Calculated properties

Within LDA, an isolated sheet of GaTe (gallium telluride) (+1% biaxial strain in its plane) is found to have a hole mass (harmonic mean over directions) of 1.674 m_e.
the tin zinc telluride SnZn3Te4 in P4/mmm, No. 123 was studied in PBE, where its density equals 6.511 g/cm³, its mean distance to the nearest neighbour equals 2.862 Å, its lattice constant a equals 4.240 Å, its lattice constant c equals 11.71 Å and its mean distance from the Te site to its 6 nearest neighbours equals 2.974 Å.
Within PBEsol, CdSnO3 (cadmium metastannate) in R3c, No. 161 is found to have a hole mass (harmonic mean over directions) of 2.089 m_e, a shear modulus (Hill average) of 71.72 GPa, a Young's modulus (Hill average) of 187.6 GPa, an energy relative to the R-3 structure of 21.30 meV/atom and a Poisson's ratio (Hill average) of 0.308.
Experimentally, SnTe (Fm-3m) has a shear modulus of 19.7 GPa (ultrasonic pulse echo), a Young's modulus of 51.2 GPa (ultrasonic pulse echo), a C11 of 112.5 GPa (298 K), a C12 of 7.5 GPa (298 K), a C44 of 9.69 GPa (298 K) and a Poisson's ratio of 0.267 (isotropic average of measured elastic constants). cubic tin(II) telluride was studied in SevenNet-l3i5 (machine-learned potential), where its shear modulus (Hill average) equals 22.17 GPa, its Young's modulus (Hill average) equals 55.91 GPa, its elastic constant C11 equals 107.2 GPa, its elastic constant C12 equals 4.92 GPa, its elastic constant C44 equals 11.67 GPa and its Poisson's ratio (Hill average) equals 0.261.
Bi2O2Se (bismuth oxyselenide) in I4/mmm, No. 139 (+4.5% uniaxial strain along [001], other dimensions held) was studied in PW91, where its theoretical band gap equals 0.52 eV.
Within PBEsol, Al3PAs2 in P6_3mc, No. 186 is found to have a volume of 22.1 Å³ per atom.
the calcium zinc oxide CaZn3O4 in Amm2, No. 38 (+2% biaxial strain in the (010) plane, other dimensions held) was studied in HSE06@PBE, where its theoretical smallest direct gap equals 2.728 eV.
Within PBE, AuBiTe2 in P3m1 is found to have a formation energy of -0.01 eV per atom.
ScGe2SbTe5 in P3m1 (-2% biaxial strain in the (0001) plane) was studied in rev-vdW-DF2, where its volume equals 28.4 Å³ per atom.
Within rVV10, AlB3As4 in C2/m, No. 12 is found to have a density of 3.946 g/cm³, a mean distance to the nearest neighbour of 2.031 Å, a lattice constant a of 12.02 Å, a lattice constant b of 6.967 Å, a lattice constant c of 9.276 Å and a β of the conventional cell of 128.9 °.
the scandium gallium nitride Sc2GaN3 in C2/m, No. 12 (-2% uniaxial strain along [100]) was studied in PBE, where its theoretical smallest direct gap equals 1.223 eV.
VCuI2F in P2/m was studied in r2SCAN, where its largest spin moment on one atom equals 2.657 μB.
Within r2SCAN, La2BiAl3O9 in P-3m1 (remark: doubtful) is found to have a mean electron effective mass of 0.46 electron masses.
Measurements on MnCoP (Pnma) find a saturation moment per atom of 1 μB (approximate). MnCoP in Pnma was studied in LDA, where its net magnetic moment equals 0.86 μB per atom.
Within LDA, AsScSeTe2 in R3m, No. 160 (remark: without LO-TO splitting) is found to have a highest zone-center phonon frequency of 259 cm⁻¹.
Within PBE, the barium titanium zirconium oxide Ba3Ti2ZrO9 in Cmmm, No. 65 is found to have a volume of 13.7 Å³ per atom.
the Sc-Hf compound ScHf5 in P-62m, No. 189 (at 4 GPa) was studied in PBE, where its density of states within about 0.2 eV of the Fermi level equals 0.635 states/eV per atom.
the hafnium molybdenum oxide HfMoO5 in Pm, No. 6 was studied in HSE06@PBE, where its theoretical band gap equals 2.21 eV.
Within PET-MAD-S 1.6 (machine-learned potential), the tantalum niobium carbide TaNb2C3 in P-3m1, No. 164 (+3.6% uniaxial strain along [0001]) is found to have a volume of 11.4 Å³ per atom.
Within PET-OMAD-S+D3(BJ) (machine-learned potential), NaAg3Li4S4 in P-43m is found to have a formation energy of -0.86 eV per atom.
HfGe2TiO8 in C2/m, No. 12 (+2% biaxial strain in the (010) plane) was studied in GLLB-SC, where its hole mass (harmonic mean over directions) equals 2.138 m_e.
the Hf-Zr-Au-Cu compound Hf2Zr2AuCu in C2/m, No. 12 (-4.5% biaxial strain in the (010) plane, other dimensions held) was studied in PBEsol, where its mean distance to the nearest neighbour equals 2.775 Å, its shortest distance from Zr to its first shell of neighbours equals 2.754 Å and its longest distance from Zr to its first shell of neighbours equals 3.208 Å.
Within PBEsol, the Ti-Ru-Cu compound TiRu2Cu in P4/mmm, No. 123 is found to have a density of states within about 0.2 eV of the Fermi level of 1.145 states/eV per atom and a mean Fermi velocity of 3.284 10⁵ m/s.
In5AlSb4As2 in Cm was studied in PBEsol, where its volume equals 31.4 Å³ per atom.
the ruthenium cobalt nickel silicide Ru2Co2NiSi10 in R3m, No. 160 was studied in PBEsol, where its volume equals 13.5 Å³ per atom.
Within PBE, Pt4GeSi3 in Pm, No. 6 (at 16 GPa) is found to have a volume of 14.6 Å³ per atom.
Ga3As2Sb in I-4m2 was studied in PET-OMAD-S (machine-learned potential), where its formation energy equals -0.23 eV per atom.
In the lab, In0.75Ga0.25P (P63mc) shows a band gap of 1.6 eV (nanostructure, 10 K, photoluminescence assigned to band-to-band emission). the indium gallium phosphide In3GaP4 in P-43m, No. 215 was studied in LDA, where its theoretical smallest direct gap equals 0.713 eV.
4H-germanium in P6_3/mmc, No. 194 was studied in revTPSS, where its theoretical band gap equals 0.00 eV.
Within SCAN, the rubidium copper oxide RbCuO in I4/mmm, No. 139 (started as I-4m2) is found to have a theoretical band gap of 1.55 eV.
Within PET-MAD-S 1.6 (machine-learned potential), Lu2YSc3O9 in P3m1 (+3% biaxial strain in the (0001) plane, other dimensions held) is found to have an energy relative to the unstrained cell of 26.46 meV/atom and a mean in-plane stress, positive in tension of 10.99 GPa.
An isolated sheet of As2Se3 (arsenic selenide) (-2.4% uniaxial strain along a shortest lattice vector) was studied in LDA, where its electron affinity equals 4.28 eV.